Calculated properties

| Compound | Space group | System | Method | Remark | Result | lab value |
|---|---|---|---|---|---|---|
| GaAlN2 | R3m | pressure: 1.5 GPa | DFT (PBEsol) | - | ΔV/V0 -0.750 % | - |
| zinc-blende ZnTe | - | pressure: 1.5 GPa | DFT (PBEsol) | doubtful | orientation-averaged linear thermal expansion coefficient αL(300 K) 6.468 ppm/°C; thermodynamic Grüneisen parameter γth at 300 K 0.761 | ZnTe (F-43m) at ambient pressure: linear thermal expansion coefficient = 8.2 10⁻⁶/K (300 K); ZnTe (zincblende, F-43m) at ambient pressure: Grüneisen parameter = 0.07 (low-temperature limit, from thermal expansion) |
| TiTaCu2 | P-6m2 | - | DFT (r2SCAN) | - | near-Fermi-level density of states (DOS, window half-width ≈ 0.2 eV) 0.966 states/eV per atom; directionally averaged bare plasma frequency 4.494 eV; ab-plane unscreened plasma frequency 4.319 eV; c-axis Drude plasma frequency 4.825 eV; ρ × λ (directional average) 9.343 10⁻¹⁶ Ω m²; ρ0λ within the basal plane 9.764 10⁻¹⁶ Ω m² | - |
| GeSiC2 | P-6m2 | shear strain of +2.25% between the [11-20] and [0001] directions | HSE06@PBE | - | calculated minimum direct band gap 2.313 eV | - |
| TaSi | Pm-3m | - | DFT (PBE) | - | volume per atom 16 Å³ per atom | - |
| RuIrAgMo | P3m1 | - | DFT (PBEsol) | - | ΔHf 0.2 eV atom⁻¹ | - |
| hexagonal InGaO3 | P63/mmc | -0.8% uniaxial strain along [0001] | DFT (PBEsol) | - | calculated minimum direct band gap 1.772 eV | unstrained InGaO3 (β-Ga2O3 type, C2/m): band gap = 3.3 eV (approximate) |
| MoW3 | Fm-3m | - | EAM (force field) | - | volume per atom 16 Å³ per atom | - |
| Pt | Fm-3m | +1.5% uniaxial strain parallel to [110] | DFT (r2SCAN) | - | near-Fermi-level density of states (DOS, window half-width ≈ 0.2 eV) 1.721 states/eV per atom; mean Fermi velocity ⟨vF⟩ 4.383 10⁵ m/s; directionally averaged bare plasma frequency 8.829 eV; ρ × λ (directional average) 3.682 10⁻¹⁶ Ω m²; elastic strain energy 1.192 meV atom⁻¹; uniaxial tensile stress (negative in compression) 1.604 GPa | unstrained Pt (Fm-3m): plasma energy = 5.15 eV (Drude fit by eye to infrared optical constants) |
| TaNbCN | P3m1 | - | MACE-MPA-0 (machine-learned potential) | - | volume per atom 11 Å³ per atom | - |
| cubic diamond (C) | - | +1.6% uniaxial strain parallel to [001] | GW (G0W0@PBE) | - | calculated band-gap energy 5.2 eV | unstrained C (diamond, Fd-3m): band gap = 5.48 eV (0 K) |
| rock-salt SrS | Fm-3m | - | PW91 | - | reciprocal of the direction-averaged inverse hole effective mass 0.518 m_e | - |
| 3R-CuScO2 | - | - | PET-OMat-S (machine-learned potential) | - | elastic modulus C44 20.00 GPa; Voigt-Reuss-Hill Poisson ratio ν_VRH 0.349; longitudinal wave velocity of the polycrystalline aggregate 6.662 km/s; polycrystalline transverse sound velocity 3.212 km/s; θD from elastic constants 456.4 K | - |
| antifluorite Mg2Ge | Fm-3m | - | DFT-LDA | doubtful: the gap is so narrow that the bands may be crossed or inverted | calculated band-gap energy 0.1 eV | band gap = 0.57 eV (optical indirect gap) |
| TiNb2Al | P4/mmm | - | PET-OMAD-S (machine-learned potential) | - | elastic modulus C44 42.29 GPa; Voigt-Reuss-Hill Poisson ratio ν_VRH 0.415 | - |
| LaRu2Si2 | I4/mmm | - | PET-OMAD-S (machine-learned potential) | - | Voigt–Reuss–Hill shear modulus 64.80 GPa; E_VRH 166.1 GPa; elastic modulus C11 224.9 GPa; elastic modulus C12 125.7 GPa; elastic modulus C13 80.36 GPa; elastic modulus C33 157.6 GPa | - |